Computed values

| formula | space group | experiment | functional | shear modulus [GPa] | Young's modulus [GPa] |
|---|---|---|---|---|---|
| PtRh$_{5}$Co$_{4}$ | Amm2, orthorhombic | - | r2SCAN | 105 | 274 |
| Na8ZnMn2O3F8 | P3m1 | - | r²SCAN+U | 29 | 75 |
| AlB3C3 | R-3c | - | r2SCAN | 123 | 303 |
| W$_{2}$GeSi$_{3}$ | Pmma, orthorhombic | - | r2SCAN | 195 | 452 |
| TeSe$_{2}$ | P$\bar{3}$m1, trigonal | - | r²SCAN+rVV10 | 19 | 47 |
| Cd$_{5}$SeS$_{4}$ | R3m, rhombohedral | - | r²SCAN+rVV10 | 16 | 43 |
| CrAl4C4 | P21/m | - | PBEsol | 88 | 226 |
| Be$_{3}$LiBO$_{5}$ | P2$_{1}$, monoclinic | - | r2SCAN | 144 | 350 |
| VTiN$_{2}$ | R$\bar{3}$m, rhombohedral | - | r2SCAN | 193.3 | 468 |
| PtI$_{2}$Br$_{2}$ | Cmmm, orthorhombic | - | r²SCAN+rVV10 | 12 | 32 |
| Na$_{3}$BO$_{3}$ | P6$_{3}$/m, hexagonal | - | r2SCAN | 29 | 75 |
| ilmenite MnCoO$_{3}$ | - | - | r²SCAN+U | 86 | 226 |
| Mn$_{5}$SiO$_{12}$ | Cmmm, orthorhombic | - | r2SCAN | 134 | 345 |
| Zn$_{3}$La$_{3}$Si$_{2}$ | Cmcm, orthorhombic | - | r2SCAN | 39.3 | 97 |
| GaMn$_{3}$Zr$_{2}$ | R$\bar{3}$m, rhombohedral | - | r2SCAN | 76 | 179 |
| ZnMn$_{3}$Nb$_{3}$Si$_{2}$ | P$\bar{6}$2m, hexagonal | - | r2SCAN | 96 | 236 |
| Sb$_{4}$Te$_{3}$ | R$\bar{3}$m, rhombohedral | - | r²SCAN+rVV10 | 16 | 42 |
| Fe$_{5}$B$_{3}$ | I4/mcm, tetragonal | - | r2SCAN | 150 | 369 |
| Ti4NbAl | P3m1 | - | r2SCAN | 59.9 | 154 |
| Z phase (TaCrN) | - | - | r2SCAN | 180 | 442 |
| Co2GeSi | P21 | - | r2SCAN | 106 | 273 |
| Ba$_{2}$Ge | P4/nmm, tetragonal | - | r2SCAN | 9 | 23 |
| Cr$_{2}$CuO$_{6}$ | P4$_{2}$/mnm, tetragonal | - | r²SCAN+U+rVV10 | 86 | 229 |
| Al$_{2}$BeO$_{4}$ | P$\bar{3}$m1, trigonal | Al2BeO4 (Pnma): shear modulus = 160 GPa (single crystal, aggregate average of measured single-crystal elastic constants), Young's modulus = 446 GPa | r2SCAN | 153 | 375 |